Computed values

| Crystal | Symmetry | Functional | Result | observed |
|---|---|---|---|---|
| double perovskite Ba2MgWO6 | Fm-3m, no. 225 | r2SCAN0 | calculated E_g 5.5 eV | - |
| K3GdF6 | P21/c, no. 14 | HSEsol | total magnetic moment per atom 0.7 μ_B/atom | - |
| CuHg(SeO3)2 | P21/c, no. 14 | PBE0 | calculated minimum vertical gap between the valence and conduction bands 4.62 eV | - |
| orthorhombic YF3 | - | r2SCANh | calculated minimum vertical gap between the valence and conduction bands 9.87 eV | - |
| La4FeSb2S10 | Pbcm, no. 57 | r2SCAN+D3 | length of lattice vector a 15.020 Å; length of lattice vector b 7.618 Å; c-axis lattice parameter 13.259 Å | a = 15.066, b = 7.59, c = 13.341 Å (293 K, diffraction, on the paper's own axes) |
| orthorhombic BaI2 | Pnma, no. 62 | r2SCAN+rVV10 | cohesive energy E_coh 3.81 eV per atom | cohesive energy 236.3 kcal/mol |
| PbCu2O2 | C2/c, no. 15 | r2SCAN+D3 | length of lattice vector a 8.072 Å; length of lattice vector b 8.220 Å; c-axis lattice parameter 6.021 Å; lattice angle β 132.92 degrees | a = 8.223, b = 8.289, c = 6.015 Å (diffraction, on the paper's own axes) |
| LaAu2Ge2 | I4/mmm, no. 139 | MS2 | mean atomic volume 20 A^3/atom | - |